DFT results

* demicheleite-(Br) (bismuth sulfobromide) (space group Pnma, #62): BEEF-vdW calculated minimum vertical gap between the valence and conduction bands 2.07 eV; vs measured: BiSBr (Pnma): smallest direct gap 2.25 eV (nanostructure, optical absorption)
* CdCl2-type cobalt chloride (space group R-3m, #166): rVV10 calculated minimum vertical gap between the valence and conduction bands 0.57 eV; vs measured: optical gap 3.35 eV (single crystal, charge-transfer absorption edge)
* SnCu2Tl2S4 (space group Ibam, #72), on the r2SCAN structure: HSE06 with spin-orbit coupling calculated minimum vertical gap between the valence and conduction bands 1.39 eV
* CdI2-type germanium diiodide, on the r2SCAN+rVV10 structure: LC-ωPBE calculated minimum vertical gap between the valence and conduction bands 6.88 eV; vs measured: band gap 2.59 eV (optical measurement)
* GaGd4SbS9 (space group Aea2, #41), on the r2SCAN structure: r2SCANh calculated minimum vertical gap between the valence and conduction bands 3.20 eV; vs measured: band gap 2.41 eV (orthorhombic)
* Zn2CaP2 (space group P-3m1, #164), on the r2SCAN structure: evGW0 calculated minimum vertical gap between the valence and conduction bands 2.15 eV
* TiCu2Rb2S4 (space group P4_2/mcm, #132): vdW-DF3-opt2 calculated minimum vertical gap between the valence and conduction bands 1.86 eV
* calciotantite (Ta4CaO11): SCAN calculated minimum vertical gap between the valence and conduction bands 4.11 eV; vs measured: band gap 4.5 eV (optical transmission)
* β-HfB2O5: HSE06+D3 calculated minimum vertical gap between the valence and conduction bands 6.46 eV
* BiPdLa (space group F-43m, #216): PBE calculated minimum vertical gap between the valence and conduction bands 0.25 eV
* palmierite-type barium orthovanadate: optB88-vdW calculated minimum vertical gap between the valence and conduction bands 3.87 eV; vs measured: optical gap 3.57 eV (powder, diffuse reflectance edge)
* 1T-ZrS2 (space group P-3m1), on the r2SCAN+rVV10 structure: TASK calculated minimum vertical gap between the valence and conduction bands 2.25 eV
* Pb3BiP3O12 (space group Cc, #9), on the r2SCAN structure: HSE06 with spin-orbit coupling calculated minimum vertical gap between the valence and conduction bands 4.24 eV
* orthorhombic silicon phosphide: B3LYP (remark: it relaxed far from the starting structure) calculated minimum vertical gap between the valence and conduction bands 3.07 eV; vs measured: band gap 1.71 eV
* monoclinic zinc diarsenide: HSEsol calculated minimum vertical gap between the valence and conduction bands 0.88 eV; vs measured: band gap 1.05 eV (monoclinic, exciton optical spectroscopy)
* rutile zinc fluoride: r2SCAN+rVV10 calculated minimum vertical gap between the valence and conduction bands 4.22 eV; vs measured: band gap 7.0 eV
* Ga3SmK3B12S12I (space group P6_322, #182): r2SCAN+rVV10 (remark: 4f levels left out) calculated minimum vertical gap between the valence and conduction bands 2.76 eV; vs measured: optical gap 2.35 eV (diffuse reflectance)
* cerium(III) oxide (space group P-3m1, #164), on the r2SCAN+U structure: HSE06 calculated minimum vertical gap between the valence and conduction bands 2.99 eV; vs measured: band gap 2.4 eV
* cesium tetrachloromercurate (space group Pnma, #62): HSEsol calculated minimum vertical gap between the valence and conduction bands 4.36 eV
* Fe2BaSe3 (space group Pnma, #62): r2SCAN+D3 calculated minimum vertical gap between the valence and conduction bands 1.06 eV; vs measured: band gap 0.25 eV (single crystal, 300 K, optical conductivity onset from reflectivity)
* chalcopyrite copper gallium sulfide (space group I-42d, #122): HSE06 calculated minimum vertical gap between the valence and conduction bands 2.15 eV; vs measured: band gap 2.4 eV (chalcopyrite, 300 K)
* MoSi2-type Al2Os: optB88-vdW calculated minimum vertical gap between the valence and conduction bands 1.16 eV
* rhombohedral antimony triiodide (space group R-3, #148), on the r2SCAN+rVV10 structure: DD-r2SCANH with spin-orbit coupling calculated minimum vertical gap between the valence and conduction bands 2.56 eV; vs measured: band gap 2.3 eV
* cristobalite-type boron phosphate, on the r2SCAN structure: HISS calculated minimum vertical gap between the valence and conduction bands 10.94 eV